DFT results

Ga4 S7 Sn1 (Pc), r2SCAN-optimized structure by G0W0 from r2SCAN, plus r2SCAN's shift by spin-orbit coupling -> calculated VBM–CBM gap 3.7 eV; vs measured: band gap = 3.1 eV
half-Heusler NbFeSb by HSE06 -> cell volume per atom 17 Å^3/atom
EuZn2P2 (P-3m1) by r2SCANh -> cell volume per atom 20 Å^3/atom
CuInTe2 (I-42d) by vdW-DF2 -> a 6.498 Å, unit cell dimension c 13.063 Å; vs measured: a = 6.16 Å (chalcopyrite, X-ray diffraction)
CuH (P63mc) by HSE06 -> ΔHf 0.1 eV/atom; vs measured: formation enthalpy = 5.1 kcal/mol (298 K)
delafossite CuGaO2 (R-3m) by BEEF-vdW -> ΔHf -1.3 eV/atom
Au1 In2 (Fm-3m) by LAK -> a 6.742 Å; vs measured: a = 6.51 Å (CaF2 type)
In1 Te1 (Fm-3m) by HSEsol -> ΔHf -0.3 eV/atom; vs measured: In1 Te1 (I4/mcm): formation enthalpy = -71.2 kJ/mol (298.15 K, direct synthesis in a calorimetric bomb)
CoCr2O4 spinel by r2SCAN+D4 -> cell volume per atom 10 Å^3/atom; vs measured: volume = 10.34 Å³/atom (diffraction)
zircon-type YbVO4 by revPBE+D3 -> ΔHf -2.6 eV/atom
Gd1 Pt1 (Pnma) by r2SCAN+D3 -> ΔHf -1.3 eV/atom; vs measured: formation enthalpy = -218.6 kJ/mol (powder, direct synthesis calorimetry)
cubic CdF2 by optB86b-vdW -> TO phonon frequency at Γ 215 cm-1; vs measured: zone-centre TO phonon = 202 cm⁻¹ (fluorite, single crystal, 295 K)
α-SnSe (Pnma) by PBE -> electronic dielectric constant 17.4; vs measured: electronic permittivity = 16 (single crystal, along c, 295 K, far-infrared reflectance)
LiZnPO4 (Cc) by PBE+D3 -> total (electronic + ionic) dielectric constant 6
ReB4 (P63/mmc) by vdW-DF2 -> incompressibility 278 GPa
rock-salt SnTe (Fm-3m) by r2SCAN+rVV10, at 300 K with vibrations -> cell volume per atom 32 Å^3/atom; vs measured: volume = 31.11 Å³/atom (diffraction)
zinc-blende GaAs by rev-vdW-DF2 -> cell volume per atom 23 Å^3/atom; vs measured: volume = 22.59 Å³/atom (diffraction)
Cu (Fm-3m) by r2SCAN+rVV10 -> a 3.561 Å; vs measured: a = 3.615 Å (polycrystal, electropolished, commercial-purity copper M1, X-ray diffraction)
Ag2 Y1 (I4/mmm) by MS2 -> a 3.686 Å, unit cell dimension c 9.221 Å; vs measured: a = 3.701, c = 9.201 Å (MoSi2 type)
As2 In2 Sr1 (P6_3/mmc) by SCAN -> polycrystalline shear modulus G 32.1 GPa, polycrystalline elastic modulus E 79.7 GPa, Poisson's ratio (polycrystalline average) 0.241, stiffness matrix element C11 95.7 GPa, stiffness matrix element C12 29.3 GPa, stiffness matrix element C13 28.4 GPa
Mg3 N4 Si1 Sr1 (I4_1/a) by BEEF-vdW -> a 11.645 Å, unit cell dimension c 13.653 Å; vs measured: a = 11.495, c = 13.512 Å (293 K, diffraction)
Ni31 Si12 (P321) by r2SCAN0 -> net magnetic moment μ 0.0 Bohr magnetons per atom
monoclinic NaSbS2 (C2/c) by PBE -> ΔHf -0.7 eV/atom
chalcopyrite CuGaS2 by RPBE -> incompressibility 66 GPa; vs measured: bulk modulus = 96 GPa (gallite, isothermal, static compression)